Calculated properties

According to DFT-PBE, GaAgSeTe (space group Cc) ((001) plane strained biaxially by +2.4%) (remark: doubtful: the gap is so narrow that the bands may be inverted) has a m_e* of 0.05 m₀. According to DFT-PBE, YVZr2 (space group P3m1) (on the lattice of YHfZr2) has a computed band gap of 0.00 eV. According to PW91, Zr2Si (space group I4/mcm) has a density of states N(E) averaged over approximately E_F ± 0.2 eV of 0.537 states/eV per atom. At the DFT-PBE level, SnZnTe2 (space group I4/mcm) shows a density of states N(E) averaged over approximately E_F ± 0.4 eV of 0.454 states/eV per atom. At the PBE+D3(BJ) level, Mo4Te3S5 (space group Cm) (-1.5% biaxial strain in the (100) plane, other dimensions held) shows a mean NN distance of 2.464 Å, a shortest bond length from Mo to its first coordination sphere of 2.375 Å and a largest Mo–ligand distance in the first coordination shell of 2.719 Å. According to DFT-PBEsol, Zn7S4Se3 (space group R3m) (+0.75% biaxial strain in the (0001) plane) has an out-of-plane strain ε_⊥ for the (0001) orientation of -0.454 %. At the rev-vdW-DF2 level, CuSbH4 (space group Cmmm) shows a volume of 10.7 Å^3/atom. At the PET-OMat-S (machine-learned potential) level, TiMoRh3Co3 intermetallic (space group P4mm) shows an elastic stiffness constant C44 of 161.9 GPa, a Hill-averaged Poisson ratio of 0.258, a longitudinal sound speed in the polycrystalline material of 6.202 km/s, a polycrystalline transverse sound velocity of 3.540 km/s and a θ_D from elastic constants of 499.0 K. At the DFT-r2SCAN level, chromium boride (Cr5B3) (space group I4/mcm) (-3.6% axial strain in the [001] direction) shows a density of states N(E) averaged over approximately E_F ± 0.4 eV of 0.695 states/eV per atom. According to WC, an isolated sheet of VO2 (vanadium dioxide) (remark: doubtful) has a density of states N(E) averaged over approximately E_F ± 0.2 eV of 0.519 states/eV per atom and a maximum site-projected spin moment of 0.854 Bohr magnetons. According to DFT-PBE, Ta3NbCo8 intermetallic (space group R3m) (magnetic ordering: ferromagnetic) has a volume of 12.6 Å^3/atom. According to DFT-PBEsol, LiC (space group Immm) (-2.25% biaxial strain in the (100) plane) has a volume of 11.0 Å^3/atom. Experiment gives unstrained LiC (Immm) a volume of 11.99 Å³/atom (diffraction). At the DFT-PBE level, Ga2PSb (space group P3m1) ((0001) plane strained biaxially by -2%) shows a density of states N(E) averaged over approximately E_F ± 0.2 eV of 0.066 states/eV per atom, a total energy per atom referenced to zero strain of 8.977 meV/atom and a mean in-plane stress σ_∥ (positive = tensile) of -2.841 GPa. At the DFT-PBEsol level, an isolated sheet of WSeTe (ε = +2.25% along the shortest lattice translation, zero transverse strain) shows a mean NN distance of 2.592 Å, a vertical distance between the top and bottom atoms of 3.461 Å, a shortest bond length from Se to its first coordination sphere of 2.537 Å and a largest Se–ligand distance in the first coordination shell of 2.551 Å. According to DFT-PBE, SrCdSi3 (space group I4mm) has a density of states N(E) averaged over approximately E_F ± 0.2 eV of 0.318 states/eV per atom. At the PET-OMAD-S (machine-learned potential) level, scandium niobium silicide (ScNbSi4) (space group F222) shows a volume of 15.1 Å^3/atom. At the rev-vdW-DF2 level, Pb3C2Ge (space group P3m1) shows a density of states N(E) averaged over approximately E_F ± 0.4 eV of 0.257 states/eV per atom. At the SevenNet-l3i5 (machine-learned potential) level, yttrium titanium oxide (YTiO3) (space group R3c) shows a volume of 12.2 Å^3/atom. In the lab, YTiO3 (Pnma) shows a volume of 11.55 Å³/atom (293 K, diffraction). According to DFT-r2SCAN, NbTaLaYO8 (space group P2) has a hole effective mass (harmonic mean over directions) of 2.144 m₀. According to MACE-MPA-0+D3(BJ) (machine-learned potential), sodium tantalum niobium oxide (Na2TaNbO6) (space group R3) has a bulk modulus of 82 GPa. At the MACE-MPA-0 (machine-learned potential) level, C15 yttrium dialuminide shows a volume of 20.4 Å^3/atom. According to DFT-PBE, hafnium molybdenum oxide (HfMoO5) (space group Pm) (+1.5% axial strain in the [100] direction) has a computed lowest direct bandgap of 1.189 eV. According to DFT-PBEsol, Ga2AlN2Sb (space group P3m1) (remark: doubtful) has a density of states N(E) averaged over approximately E_F ± 0.2 eV of 0.215 states/eV per atom. At the PET-OMat-S (machine-learned potential) level, SnSi7C8 (space group R3m) shows a volume of 11.2 Å^3/atom.